Simulation summary

In experiments on Rb (Im-3m), the volume is 88.14 Å³/atom (77 K, diffraction). We ran PBEsol+D3(BJ) on body-centered cubic elemental rubidium and found that its mean atomic volume is 79 Å³/atom.
We ran LDA on a (110)-oriented SnPd2Li surface (Fm-3m) (t_film = 8.9 Å) and found that its workfunction is 4.5 eV.
When a (110)-oriented MoB-type tungsten monoboride surface (t_film = 5.5 Å) is calculated with LDA, the surface energy is 3.1 J/m^2.
When a neutral H interstitial in HfTiO4 (P21/m) (24-atom cell, from the pure elements) is calculated with PBEsol (remark: doubtful: it includes the strain energy of another functional's geometry), the defect formation enthalpy ΔH_f is 1.2 eV.
We ran PET-MAD-S 1.6 (machine-learned potential) on Al12SbP3As8 (Cm) and found that its G_VRH is 40.52 GPa, its E_VRH is 101.5 GPa, its ω_max(Γ) of the simulation cell is 409.7 cm-1 and its mixing energy relative to Al3PAs2 and Al3SbAs2 in the Imm2 structure is 8.192 meV/atom.
We ran LDA on Cs2TiBrI2Cl3 (Cm) and found that its mean atomic volume is 32 Å³/atom.
We ran PBE on the neutral Va_As defect (next to 3 Mg and 1 Sn) in SnMgAs2 (R3m) (28-atom supercell, referenced to the pure elements) and found that its defect formation enthalpy ΔH_f is 1.0 eV.
We ran PBE on the neutral Se_Ga defect (next to 1 Ga and 3 Se) in a sheet of Ga2TeSe (simulation box of 36 atoms) and found that its calculated maximum gap around the Fermi energy is 0.987 eV and its calculated HOMO-LUMO gap is 0.000 eV.